TiSi2O6 (C222) (P2 order with 33% unlike pairs) was studied in DFT-HSE06, where its calculated bandgap energy equals 5.21 eV. Within DFT (LDA), Li2CaSi2O6 (R-3) is found to have an average electron effective mass of 0.49 mₑ. Measurements on unstrained AlN (P63mc) find a static permittivity of 8.8 (at 10 GHz). Within DFT-r2SCAN, wurtzite AlN (P63mc) (+3.6% biaxial strain in the (0001) plane) is found to have a static dielectric constant ε_0 of 8.9. Within DFT-PBEsol, HfAgGe (P-62m) (at 2 GPa) is found to have a cell volume per atom of 17.2 A^3/atom. SnSi3O8 (C2) was studied in DFT-PBE, where its elastic Debye temperature θ_D equals 365.5 K. Experimentally, NiS (phase not stated) has a formation enthalpy of -20.4 kcal/mol (298 K). NiS (Fm-3m) was studied in DFT-PBE, where its E_f equals -0.22 eV/atom. Within DFT-PBEsol, Cd2InAl3O8 (Cm) (+3% biaxial strain in the (001) plane) is found to have a maximum distance from In to its first-shell neighbors of 2.245 Å and an out-of-plane strain ε_⊥ for the (001) orientation of -3.165 %. When MnPt3 (Pm-3m) is measured, the volume is 14.80 Å³/atom (diffraction). L12 MnPt3 was studied in DFT (LDA), where its cell volume per atom equals 14.1 A^3/atom.